Simulation summary

Within PET-OMAD-S (machine-learned potential), WGeSi [Pm] is found to have a Voigt–Reuss–Hill shear modulus of 153.2 GPa and a Hill-averaged Young's modulus of 366.4 GPa.

orthorhombic Li$_{2}$NiO$_{2}$ was studied in DFT (PBEsol), where its Voigt–Reuss–Hill shear modulus equals 54.16 GPa, its Hill-averaged Young's modulus equals 138.8 GPa, its Poisson's ratio (Hill) equals 0.281, its polycrystalline longitudinal sound velocity equals 6.847 km s⁻¹ and its polycrystalline shear wave velocity equals 3.779 km s⁻¹.

Within CHGNet 0.3.0 (machine-learned potential), LaPrV$_{2}$O$_{6}$ [P4/mmm] is found to have a Voigt–Reuss–Hill shear modulus of 37.19 GPa, a Hill-averaged Young's modulus of 103.6 GPa, an elastic stiffness coefficient c$_{11}$ of 202.4 GPa, an elastic stiffness coefficient c$_{12}$ of 141.0 GPa, an elastic stiffness coefficient c$_{13}$ of 137.5 GPa and an elastic stiffness coefficient c$_{33}$ of 214.1 GPa.

Within PET-OMat-S (machine-learned potential), In2Ga3AlP6 [Cm] is found to have a Voigt–Reuss–Hill shear modulus of 40.57 GPa, a Hill-averaged Young's modulus of 102.0 GPa, a Poisson's ratio (Hill) of 0.258, an empirically predicted hardness H$_{V}$ of 6.126 GPa, a polycrystalline longitudinal sound velocity of 5.581 km s⁻¹ and a polycrystalline shear wave velocity of 3.189 km s⁻¹.

Fe$_{2}$PtPd$_{9}$ [P4/mmm] was studied in EAM (force field), where its Voigt–Reuss–Hill shear modulus equals 59.64 GPa, its Hill-averaged Young's modulus equals 162.7 GPa, its elastic stiffness coefficient c$_{11}$ equals 248.8 GPa, its elastic stiffness coefficient c$_{12}$ equals 176.9 GPa, its elastic stiffness coefficient c$_{13}$ equals 176.4 GPa and its elastic stiffness coefficient c$_{33}$ equals 242.0 GPa.

Sr2TaSnO6 [P4/mmm] was studied in MACE-MPA-0 (machine-learned potential), where its Voigt–Reuss–Hill shear modulus equals 68.98 GPa, its Hill-averaged Young's modulus equals 165.9 GPa, its elastic stiffness coefficient c$_{11}$ equals 235.4 GPa, its elastic stiffness coefficient c$_{12}$ equals 40.14 GPa, its elastic stiffness coefficient c$_{13}$ equals 28.48 GPa and its elastic stiffness coefficient c$_{33}$ equals 179.9 GPa.

Within PET-OMAD-S (machine-learned potential), CaMg$_{2}$Sb$_{2}$ [P$\bar{3}$m1] is found to have a Voigt–Reuss–Hill shear modulus of 26.56 GPa, a Hill-averaged Young's modulus of 65.18 GPa, an elastic stiffness coefficient c$_{11}$ of 78.44 GPa, an elastic stiffness coefficient c$_{12}$ of 27.06 GPa, an elastic stiffness coefficient c$_{13}$ of 21.19 GPa and an elastic stiffness coefficient c$_{33}$ of 65.09 GPa.

Within MACE-MPA-0 (machine-learned potential), B1 ZrN is found to have a Voigt–Reuss–Hill shear modulus of 127.1 GPa, a Hill-averaged Young's modulus of 326.0 GPa, an elastic stiffness coefficient c$_{11}$ of 482.6 GPa, an elastic stiffness coefficient c$_{12}$ of 133.6 GPa, an elastic stiffness coefficient c$_{44}$ of 102.6 GPa and a Poisson's ratio (Hill) of 0.283. When ZrN (Fm-3m) is measured, the shear modulus is 153 GPa (rock salt, average shear modulus), the Young's modulus is 510 GPa (fcc), the C11 is 471 GPa (rock salt), the C12 is 88 GPa (295 K, neutron scattering), the C44 is 138 GPa (rock salt) and the Poisson's ratio is 0.22 (sound velocity).